{"compound": "BeSiCO", "space_group": "Pmm2", "method": "HSE06@PBE", "calculated E_gap [eV]": 1.70}
{"compound": "trigonal Mo2Se3Te", "space_group": "P3m1", "system": "under biaxial strain of +1% in the (0001) plane", "lab value": "Mo2Se3Te (alloy, P63/mmc): optical gap 1.42 eV (1 layer, photoluminescence peak)", "method": "GW (G0W0 from PBE)", "calculated E_gap [eV]": 0.95}
{"compound": "trigonal MgZn7S8", "space_group": "P3m1", "system": "under biaxial strain of +3% in the (0001) plane", "method": "PBE", "calculated E_gap [eV]": 1.94}
{"compound": "rhombohedral LiTaF6", "space_group": "R-3", "system": "using the LiPtF6 cell parameters", "method": "PBE", "calculated E_gap [eV]": 6.33}
{"compound": "ZnO", "space_group": "P42/mnm", "lab value": "ZnO (P63mc): band gap 3.34 eV", "method": "GW (G0W0 from PBE)", "calculated E_gap [eV]": 1.97}
{"compound": "tetragonal MgZn2O3", "space_group": "I-4m2", "system": "under biaxial strain of +1.2% in the (001) plane", "lab value": "MgZn2O3 (alloy, P63mc): band gap 3.99 eV (film, optical transmission)", "method": "HSE06", "calculated E_gap [eV]": 3.15}
{"compound": "hexagonal InGaO3", "system": "+1% [0001] uniaxial strain", "lab value": "unstrained InGaO3 (β-Ga2O3 type, C2/m): band gap 3.3 eV (approximate)", "method": "HSE06@PBE", "calculated E_gap [eV]": 3.11}
{"compound": "rock-salt AgCl", "space_group": "Fm-3m", "system": "under biaxial strain of +2.4% in the (111) plane", "lab value": "unstrained AgCl (Fm-3m): band gap 3.0 eV", "method": "GW (G0W0 from PBE)", "calculated E_gap [eV]": 2.23}
{"compound": "orthorhombic HfZr2N3", "space_group": "Cmcm", "system": "(001) biaxial strain, ε∥ = -3%, ε⊥ = 0", "method": "PBEsol", "calculated E_gap [eV]": 0.00}
{"compound": "monoclinic PdNi3Ge4", "space_group": "Pm", "system": "under 5 GPa pressure", "method": "r2SCAN", "calculated E_gap [eV]": 0.00}
{"compound": "rhombohedral ZrTa6C7", "space_group": "R-3m", "system": "+2% [0001] uniaxial strain", "method": "PBE", "calculated E_gap [eV]": 0.00}
{"compound": "hexagonal W2TaSnS8", "space_group": "P-6m2", "method": "rev-vdW-DF2", "calculated E_gap [eV]": 0.00}
{"compound": "monoclinic GeSi2", "space_group": "C2/m", "system": "+3% [100] uniaxial strain", "method": "PBEsol", "calculated E_gap [eV]": 0.17}
{"compound": "Hf3TiO8", "space_group": "P-4m2", "method": "LDA", "calculated E_gap [eV]": 2.33}
{"compound": "BaMg2Bi2", "space_group": "P-3m1", "system": "+3% biaxial strain in the (0001) plane, other dimensions held", "method": "r2SCAN+rVV10", "calculated E_gap [eV]": 0.84}
{"compound": "marcasite-type NiAs2", "system": "under biaxial strain of -0.8% in the (001) plane", "lab value": "unstrained NiAs2 (β, rammelsbergite, marcasite type, Pnnm): band gap 0.05 eV (ceramic, thermal gap, approximate, from data at 400-500 K, resistivity vs temperature)", "method": "LDA+SOC", "calculated E_gap [eV]": 0.00}